First-principles data

formula & space group & case & method & calculated VBM–CBM gap [eV] & measured \\
\hline
CdCuOS & P4/nmm & (100) biaxial strain, ε∥ = +1.5%, ε⊥ = 0 & TM & 0.00 & - \\
Cu2GeS3 & P31m & - & HISS & 0.00 & Cu2GeS3 (Cc): band gap 1.59 eV (exciton photoluminescence) \\
Zn6SeSTe4 & I222 & -0.8% biaxial strain in the (010) plane & PBEsol & 0.34 & - \\
Li2ThGeS4 & P2/m & - & HSE06 & 1.76 & - \\
CaLa2Mg & P4mm & using the CaLa2Zn cell parameters & HISS & 0.00 & - \\
EuGe2-type CaSi2 & - & - & TPSS & 0.00 & CaSi2 (6-layer polytype, R-3m): band gap 0 eV (metallic, no gap) \\
Ta3Mg & P4/mmm & using the Ta3In cell parameters & WC & 0.00 & - \\
Cu2CdGeS3Se & Cm & - & HSE06 & 1.46 & - \\
Cu7Al & Fm-3m & using the Rh7Al cell parameters & PBEsol & 0.00 & - \\
zircon-type ScPO4 & I41/amd & - & HSE03 & 6.41 & optical gap 7.5 eV (powder, exciton peak in VUV luminescence excitation spectrum) \\
PbRu2O6 & P-31m & - & HSE06 & 0.00 & - \\
Na2PbI4 & Cmmm & biaxially strained by -2.4% in the (001) plane & LDA & 2.43 & - \\